{"compound": "NaCl-type indium(II) selenide(331) surface", "method": "r²SCAN", "work function Φ [eV]": 4.2, "lab value": "InSe (R3m): work function 4.5 eV ((001) face, XPS secondary-electron cutoff)"}
{"compound": "Co1 Fe4(231) surface", "space_group": "#87", "method": "r²SCAN", "work function Φ [eV]": 4.4}
{"compound": "B2 Pd13(011̄) surface", "space_group": "#2", "method": "r²SCAN", "work function Φ [eV]": 4.6}
{"compound": "Y6FeBi2", "space_group": "P-62m", "system": "(10-10) surface", "method": "r²SCAN", "work function Φ [eV]": 3.1}
{"compound": "Sc5Ge3N", "space_group": "P63/mcm", "system": "(0001) surface", "method": "r²SCAN", "work function Φ [eV]": 3.0}
{"compound": "Er2 Ga5 Rh3(011) surface", "space_group": "#72", "method": "r²SCAN", "work function Φ [eV]": 4.1}
{"compound": "Ag3 Ge1 O4(110) surface", "space_group": "#218", "method": "r²SCAN", "work function Φ [eV]": 5.6}
{"compound": "Chevrel-phase lanthanum molybdenum sulfide(101̄1) surface", "method": "r²SCAN", "work function Φ [eV]": 3.8}